Zn6SiGe2O12 (P1) by MACE-MPA-0 (machine-learned potential) -> formation energy from the elements -1.88 eV atom⁻¹
tetragonal CsSrCl3 by r²SCAN+D3(BJ) (remark: doubtful: it includes the strain energy of another functional's geometry) -> formation energy from the elements -2.68 eV atom⁻¹
Co3Ge4 (C2/m) by LDA (remark: doubtful: it includes the strain energy of another functional's geometry) -> formation energy from the elements -0.26 eV atom⁻¹
ZrSnS2Se2 (Pmn21), nanosheet, 1-layer by LDA (remark: doubtful: it includes the strain energy of another functional's geometry) -> formation energy from the elements -0.84 eV atom⁻¹
NbWGe4 (C2/m) by WC (remark: doubtful: it includes the strain energy of another functional's geometry) -> formation energy from the elements -0.16 eV atom⁻¹
NbVMo2 (Fm-3m) by PBEsol -> formation energy from the elements -0.10 eV atom⁻¹
Mo2RhNi (I4/mmm) by r²SCAN+rVV10 (remark: doubtful: it includes the strain energy of another functional's geometry) -> formation energy from the elements -0.05 eV atom⁻¹
Ag12Sn2BiSb (I4/mmm) by r2SCAN -> formation energy from the elements 0.05 eV atom⁻¹
Co2Al5 (P63/mmc) by SOGGA -> formation energy from the elements -0.46 eV atom⁻¹; vs expt.: formation enthalpy -70 kcal/mol (hexagonal)
Pb5S3Se2 (I4/mmm) by HSE06 -> formation energy from the elements -0.58 eV atom⁻¹
K3Na3Bi2 (P3m1) by r2SCAN -> formation energy from the elements -0.51 eV atom⁻¹
Ce4B3C5 (Pmm2) by HSE06 (remark: doubtful: it includes the strain energy of another functional's geometry) -> formation energy from the elements -0.46 eV atom⁻¹
Sc4SiTe3 (I4/mmm) by r2SCAN -> formation energy from the elements -1.21 eV atom⁻¹
Bi5SbTe9 (Cm) by rev-vdW-DF2 -> formation energy from the elements -0.21 eV atom⁻¹
CaAuZn2 (Cmcm) by PET-MAD-S 1.6 (machine-learned potential) -> formation energy from the elements -0.50 eV atom⁻¹
KNaGe2As2 (P3m1) by PET-OMAD-S (machine-learned potential) -> formation energy from the elements -0.30 eV atom⁻¹
Ir2PtNiAl4 (P4mm) by PBEsol -> formation energy from the elements -0.86 eV atom⁻¹
CuZnGaS3 (Cm) by LDA (remark: doubtful: it includes the strain energy of another functional's geometry) -> formation energy from the elements -0.72 eV atom⁻¹
Ca3Al2O6 (I4/mmm) by SevenNet-0+D3(BJ) (machine-learned potential) -> formation energy from the elements -3.13 eV atom⁻¹; vs expt.: Ca3Al2O6 (Pa-3): formation enthalpy -3590 kJ/mol (298 K, thermochemical tables)
Zr2TaGe2 (P4/mbm) by PBEsol -> formation energy from the elements -0.80 eV atom⁻¹
TaMo3CN (Imm2) by MACE-MPA-0 (machine-learned potential) -> formation energy from the elements -0.26 eV atom⁻¹
Ir12CoRu2 (I4/m) by PET-OMat-S (machine-learned potential) -> formation energy from the elements -0.01 eV atom⁻¹
Nb2TaMo3W3 (Cm) by r²SCAN+D3(BJ) (remark: doubtful: it includes the strain energy of another functional's geometry) -> formation energy from the elements -0.09 eV atom⁻¹
TaMo2S3Se3 (Cm), nanosheet, 1-layer by LDA (remark: doubtful: it includes the strain energy of another functional's geometry) -> formation energy from the elements -0.88 eV atom⁻¹
K4NiPdTe4 (C2/m) by r2SCAN -> formation energy from the elements -0.88 eV atom⁻¹
LiMgRh2Zn2 (P1) by PBEsol -> formation energy from the elements -0.31 eV atom⁻¹
WRh3 (Pmmn) by LDA (remark: doubtful: it includes the strain energy of another functional's geometry) -> formation energy from the elements -0.27 eV atom⁻¹
HfWN2 (P-6) by LDA (remark: doubtful: it includes the strain energy of another functional's geometry) -> formation energy from the elements -1.63 eV atom⁻¹
ZrTiPd2 (P4/mmm) by SevenNet-l3i5 (machine-learned potential) -> formation energy from the elements -0.59 eV atom⁻¹
Fe6Co (R-3) by PBEsol -> formation energy from the elements 0.00 eV atom⁻¹
Cu3In (I4/mmm) by r2SCAN -> formation energy from the elements 0.02 eV atom⁻¹
TaPd9Sb2 (P4/mmm) by PBEsol -> formation energy from the elements -0.43 eV atom⁻¹